Computed values

Calculations on a (110)-oriented surface of TaCuZn2 intermetallic (space group P4mm) (slab thickness = 5.9 Å) with DFT (PBEsol) yield a work function of 4.4 eV. Calculations on the (100) surface of TaPd2 (space group Immm) (5.7 Å film) with mBEEF (remark: doubtful: it includes the strain energy of another functional's geometry) yield a surface formation energy of 2.2 J/m². With DFT (PBEsol), we obtain for the strontium zirconium aluminum oxide Sr2ZrAlO6 (space group Fm-3m) a DOS within ~0.4 eV of EF of 0.487 states/eV per atom. With DFT (PBEsol), we obtain for a (101)-oriented surface of Zr2Nb2Pd intermetallic (space group I4/mmm) (slab thickness = 9.8 Å) a surface formation energy of 2.3 J/m². With DFT (PBEsol), we obtain for Co2Cu5 intermetallic (space group Immm) a lattice parameter a of 2.451 angstrom, a lattice constant b of 3.609 angstrom, a lattice parameter c of 17.51 angstrom, a theoretical density of 9.341 g/cm3, a ⟨dNN⟩ of 2.451 angstrom and an avg. distance from Co to its 12 NNs of 2.498 angstrom. With DFT (r2SCAN), we obtain for the (11-20) surface of MgHgZn2S4 (space group R3m) (3.9 Å film) a surface formation energy of 0.4 J/m². With optB88-vdW, we obtain for Cs substituting for K in KAs2 (space group C2/m) (1 in 12) (remark: doubtful: it includes the strain energy of another functional's geometry) a substitution energy E_sub of 0.0 eV. Calculations on Au substituting for Ni in NbNi2Al (space group P4/mmm) (25% Au) with DFT (r2SCAN) yield a DOS within ~0.4 eV of EF of 0.706 states/eV per atom. With HISS, we obtain for Ca_Al^{0} (site 3 of 3) in Ca2Pt3PdAl4 intermetallic (space group P-4m2) (cell size N_atoms = 30) a DOS within ~0.4 eV of EF of 0.343 states/eV per atom. With DFT (r2SCAN), we obtain for LiCuAg3Zn4 intermetallic (space group Imm2) a DOS within ~0.4 eV of EF of 0.256 states/eV per atom and a mixing enthalpy with respect to I4/mmm LiAg4Zn4 and I4/mmm LiCu4Zn4 of 19.57 meV per atom. With hybrid DFT (HSE06), we obtain for a (100)-oriented surface of BaH2TeO2F4 (space group Pmn2_1) (slab thickness = 8.2 Å) a theoretical minimum direct band gap of 6.412 eV. In the lab, bulk BaH2TeO2F4 (Pmn21) shows an optical gap of 5.9 eV. With DD-r2SCANH, we obtain for Ga5AlAs5Sb (space group Cm) a theoretical largest energy gap near the Fermi level of 1.330 eV and a theoretical HOMO-LUMO energy gap ΔEHL of 1.330 eV. With hybrid DFT (HSE06), we obtain for Pb3Sn3S2Se4 (space group P-3m1) a theoretical band gap of 0.2 eV. With SCAN+rVV10, we obtain for Li2MnTeO6 (space group R3) a maximum atom-resolved spin moment of 2.697 μ_B. With DFT (r2SCAN), we obtain for Ag10Au2AlSn3 intermetallic (space group Pmm2) (large pair separation) (remark: doubtful) a DOS within ~0.4 eV of EF of 0.264 states/eV per atom. Calculations on PdSn2 intermetallic (space group Fm-3m) with optB88-vdW (remark: doubtful) yield a DOS within ~0.4 eV of EF of 0.397 states/eV per atom. With DFT (r2SCAN), we obtain for Fe2IrRh6 intermetallic (space group C2/m) a theoretical band gap of 0.0 eV. Calculations on a (010)-oriented surface of titanium indium selenide Ti3In2Se6 (space group C2/m) (slab thickness = 16.0 Å) with DFT (r2SCAN) yield a work function of 4.3 eV. With SevenNet-0 (machine-learned potential), we obtain for Au_Ag^{0} (next to 6 Ag and 6 In) in Au3Ag5In4 intermetallic (space group P3m1) (vs. pure elements, 48 atoms/cell) an E_f of -0.4 eV. With optPBE-vdW, we obtain for C_Si in hexagonal pentatitanium trisilicide (doped with 16.7% carbon) a DOS within ~0.4 eV of EF of 0.747 states/eV per atom. With DFT (PBEsol), we obtain for a (001)-oriented surface of La6CN2 (space group P-1) (slab thickness = 8.3 Å) a work function of 2.7 eV. Calculations on S_N (6-fold site) in Sr2BN2F (space group Pnma) (1 out of 16) with DFT (r2SCAN) yield a cell spin magnetic moment of 1 μ_B and a maximum atom-resolved spin moment of 0.093 μ_B. With DFT (r2SCAN), we obtain for the strontium niobium oxide Sr2NbO4 (space group I4/mmm) a lattice parameter a of 4.015 angstrom and a lattice parameter c of 12.67 angstrom. With GFN1-xTB (tight binding), we obtain for Sb_Ge (site 5 of 6) in Ge6C (space group C2/m) (1 out of 24) a DOS within ~0.4 eV of EF of 0.196 states/eV per atom.